C20H12Cl2N4O4 [Cc]; r²SCAN+D3(BJ); volume: 10.4 Å³/atom
Cl [Cmce], at 6 GPa; HSE06+D3; volume: 21.2 Å³/atom; vs observed: Cl (Cmce) at ambient pressure: volume 29.05 Å³/atom (diffraction)